Simulation summary

Calculations on monoclinic ordered Si2.5Ge0.5N4 in Pm, No. 6 (+3% (001) biaxial strain) with HSE06@PBE yield a computed band-gap energy of 5.0 eV. With DFT (PBEsol), we obtain for orthorhombic Ge5Si in Imm2, No. 44 (-0.5% (001) biaxial strain) (remark: doubtful: the gap is so narrow that the bands may be inverted) a directionally averaged hole effective mass (harmonic mean) of 0.066 m0. With PBE+D3(BJ), we obtain for rhombohedral sodium acid fluoride (NaHF2) in R-3m, No. 166 (uniaxial strain ε = -2.4% along [0001]) a mean atomic volume of 12 A^3/atom. As measured, unstrained NaHF2 (R-3m) has a volume of 11.98 Å³/atom (diffraction). With AM05, we obtain for Ruddlesden–Popper Sr3Ti2O7 in I4/mmm, No. 139 (+2% (001) biaxial strain) an effective mass of electrons of 0.61 m0. With MS2, we obtain for trigonal HfWMo2N4 in P3m1, No. 156 (under 5 GPa) a density of electronic states g(E) within roughly 0.2 eV on either side of the Fermi level of 0.345 states/eV per atom. Calculations on tetragonal BaPbO2 in P4/mmm, No. 123 with r2SCAN meta-GGA yield a compression modulus of 88 GPa. Calculations on GeBiSbTe4 in R3m (+1.6% uniaxial strain along [1-100], other dimensions held) with DFT-LDA (remark: doubtful) yield a density of electronic states g(E) within roughly 0.2 eV on either side of the Fermi level of 0.227 states/eV per atom. With DFT (PBE), we obtain for rhombohedral lithium indium disulfide (LiInS2) in R3m, No. 160 a mean atomic volume of 23 A^3/atom. In experiments on LiInS2 (Pna21), the volume is 22.43 Å³/atom (diffraction).